Calculated properties

Q: What does DFT-LDA give for PbCd4SeTe4 (space group R3m)?
A: The volume is 34.1 Å³ per atom.

Q: What does PBE+D3(BJ) give for InN?
A: The volume is 16.2 Å³ per atom.
Experimentally, InN (P63mc) has a volume of 15.39 Å³/atom (diffraction).

Q: What does PET-MAD-S 1.6 (machine-learned potential) give for InGaAsSb (space group P3m1)?
A: The volume is 28.8 Å³ per atom.

Task: estimate the PET-OMat-S+D3(BJ) (machine-learned potential) result for rock salt BaSe (space group Fm-3m).
Answer: volume 36.1 Å³ per atom
In the lab, it shows a volume of 35.94 Å³/atom (diffraction).